Simulation summary

| Crystal | Symmetry | Case | measured | Method | Remark | Result |
|---|---|---|---|---|---|---|
| K2 Mn1 O8 Pb1 V2 | P-3m1, #164 | - | - | PET-OMat-S (machine-learned potential) | - | volume 15 Å³ per atom |
| C34H44 | P-1 | at 4.5 GPa | - | r2SCAN+D3(BJ) | - | mean electron mass 1.92 electron masses |
| Hf3 O10 V2 | R-3m, #166 | - | - | PBEsol | - | volume 10 Å³ per atom |
| Cd2 Se4 Sn1 Zn1 | P1, #1 | - | - | HSE06 | - | theoretical band gap 1.4 eV |
| Al1 Pd2 Si1 | P2<sub>1</sub>/c, #14 | - | - | PET-MAD-S 1.6 (machine-learned potential) | - | lowest optical phonon at the zone centre (negative if imaginary) 101.8 cm⁻¹ |
| O4 Pb1 Si1 | F-43m, #216 | at the lattice parameters of SnSiO<sub>4</sub> | - | HSE06 | - | theoretical band gap 3.9 eV |
| Ba1 Si1 Zn1 | P6<sub>3</sub>/mmc, #194 | - | - | LDA | - | bulk modulus 54 GPa |
| Br6 Cs2 Ta1 | Fm-3m, #225 | - | - | PBEsol | - | energy of formation -1.5 eV per atom |
| Ag3 K1 Rb2 Sb2 | R-3m, #166 | +1% equibiaxial strain in (10-10) | - | HSE06 | - | theoretical smallest direct gap 1.922 eV |
| Mg4Pt3Hg | P4/mmm | - | - | r2SCAN | - | density of states within about 0.2 eV of the Fermi level 0.278 states/eV per atom |
| Ag3 Pd5 | C2/m, #12 | C2/m-ordered, unlike-pair fraction 46% | - | vdW-DF3-opt2 | - | theoretical band gap 0.0 eV |
| In2 Mg3 Ni2 | R-3m, #166 | - | - | LDA | doubtful: it includes the strain energy of another functional's geometry | energy of formation -0.2 eV per atom |
| Cl6 Mg2 Mn1 | C2/m, #12 | antiferromagnetic order between adjacent (001) planes | - | HSE06 | - | net moment 0.0 μB per atom |
| YCo5 | P6/mmm | +1.5% uniaxial strain along [11-20] | - | PBEsol | - | mean transverse strain -0.458 % |
| Ge1 Ni3 Si1 Ti1 | P-6m2, #187 | at p = 2 GPa | - | r2SCAN | - | theoretical band gap 0.0 eV |
| Ca3 O1 Si1 | Pnma, #62 | at p = 1.5 GPa | Ca3 O1 Si1 (Pnma) at ambient pressure: volume 20.98 Å³/atom (diffraction) | PET-OMat-S (machine-learned potential) | - | volume 21 Å³ per atom |
| P1 Se1 Si1 Te1 Y4 | Imma, #74 | C2/m-ordered, unlike-pair fraction 50% | - | HSE06 | doubtful: it includes the strain energy of another functional's geometry | energy relative to the P2/m order 2.120 meV/atom |
| HgZnSSe | P63mc | - | - | BEEF-vdW | - | volume 26 Å³ per atom |
| F1 S1 Sm1 | P4/nmm, #129 | at p = 16 GPa | - | PBEsol | - | density of states within about 0.2 eV of the Fermi level 2.751 states/eV per atom; spin polarisation near the Fermi level 99.72 %; largest spin moment on one atom 5.069 μB |
| Ga1 La4 Zn2 | R-3m, #166 | - | - | HSE06 | - | bulk modulus 38 GPa |
| Cu4 Pd1 Sr1 | P-6m2, #187 | +1.5% equibiaxial strain in (0001) | - | BLYP | doubtful: the k-mesh, or the interpolation on it, may be too coarse | density of states within about 0.2 eV of the Fermi level 0.292 states/eV per atom |
| MnAu2Ga | Pmmm | - | - | PBEsol | - | lattice constant a 3.540 Å; lattice constant b 4.202 Å; lattice constant c 4.260 Å; density 13.59 g/cm³; mean distance to the nearest neighbour 2.747 Å |
| NaLiZnS2 | P3m1 | +1.5% biaxial strain in the (0001) plane | - | WC | - | mean electron mass 0.20 electron masses |
| Ir3 Y2 Zr1 | P4/mmm, #123 | - | - | LAK | - | energy of formation -1.0 eV per atom |
| Ag2 Au1 Ga4 | C2/m, #12 | - | - | optB88-vdW | - | density of states within about 0.2 eV of the Fermi level 0.319 states/eV per atom |
| SeOCl2 | P21/m | at 2 GPa | - | HSEsol | - | theoretical band gap 3.5 eV |
| β-O | - | +2% equibiaxial strain in (0001) | - | HSE06+D3 | doubtful: two programs disagree under rVV10 | volume 20 Å³ per atom |
| In4Sn4SbP3 | P-43m | - | - | PET-OMAD-S (machine-learned potential) | - | energy of formation 0.3 eV per atom |
| As2 C3 Ta5 | R-3m, #166 | - | - | optB88-vdW | - | theoretical band gap 0.0 eV |
| Hg4 Se4 Te1 Zn1 | Imm2, #44 | +2% equibiaxial strain in (001) | - | GAM | - | volume 33 Å³ per atom |
| Ag1 Sc1 Zn2 | Fm-3m, #225 | - | - | LDA | - | density of states within about 0.2 eV of the Fermi level 0.369 states/eV per atom; mean Fermi velocity 5.915 10⁵ m/s; shear modulus (Hill average) 47.55 GPa; Young's modulus (Hill average) 125.5 GPa; elastic constant C11 137.5 GPa; elastic constant C12 105.1 GPa |
| Au1 Co1 Mg1 Ta1 | P4mm, #99 | - | - | r2SCAN | - | density 12.22 g/cm³; mean distance to the nearest neighbour 2.650 Å; lattice constant a 2.981 Å; lattice constant c 7.050 Å; mean distance from the Co site to its 12 nearest neighbours 2.745 Å |